Simulation summary

PBE+D3 gives rhombohedral Sb2 Te3 [R-3m, No. 166] (under 6 GPa) (remark: without LO-TO splitting) a top zone-centre optical mode of 173 1/cm. Experiment gives Sb2 Te3 (rhombohedral, R-3m) at ambient pressure a highest zone-centre phonon of 165 cm⁻¹ (Raman spectroscopy).
DFT (r2SCAN) gives tetragonal Ca3 Hf2 O9 Zr1 [P4/mmm, No. 123] a calculated minimum direct energy gap of 4.365 eV.
rev-vdW-DF2 predicts that trigonal Ge1 Sb2 Sc2 Te7 [P3m1, No. 156] has a directionally averaged hole effective mass (harmonic mean) of 0.292 m₀.
DFT (r2SCAN) predicts that orthorhombic Li1 Nb1 O3 [Pna2_1, No. 33] (remark: doubtful: it includes the strain energy of another functional's geometry) has a heat of formation of -2.68 eV atom⁻¹. As measured, Li1 Nb1 O3 (R3c) has a formation enthalpy of -1338 kJ/mol, or -2.774 eV/atom.
r²SCAN+D3(BJ) gives monoclinic Mo2 S3 Sn2 Te5 [Pm, No. 6] a density ρ of 6.121 g/cm^3, an average nearest-neighbor distance of 2.614 Å, a lattice constant a of 5.565 Å, a cell length b of 3.473 Å, a lattice parameter c of 16.52 Å and a conventional unit-cell parameter β of 98.62 degrees.
DFT-PBEsol gives orthorhombic ordered TaAs0.5P0.5 [Imm2, No. 44] (-1% (001) biaxial strain) a mean atomic volume of 16.1 Å3/atom.
PET-OMAD-S (machine-learned potential) gives cubic Ag1 C1 Ga1 [F-43m, No. 216] (remark: without LO-TO splitting) a top zone-centre optical mode of 164 1/cm.
GLLB-SC gives rhombohedral Al2 Ga1 In1 O6 [R3, No. 146] (strained +0.75% in shear between [1-100] and [0001]) (remark: doubtful) a directionally averaged hole effective mass (harmonic mean) of 2.082 m₀.
DFT-PBEsol gives rhombohedral Co1 Ni1 O6 Ti2 [R3, No. 146] (remark: not the ground state) a total magnetic moment per atom of 0.50 μB/atom.
DFT-PBE predicts that L11 NiCu (remark: doubtful: it includes the strain energy of another functional's geometry) has a structural energy difference relative to the P4/mmm form of -38.01 meV/atom.
r²SCAN+rVV10 predicts that rhombohedral S1 Te1 W1 [R3m, No. 160] has a mean atomic volume of 21.4 Å3/atom.
HSE06@PBE gives CdZnSeTe [R3m] (+1.5% uniaxial strain along [1-100], other dimensions held) a calculated band-gap energy of 1.45 eV.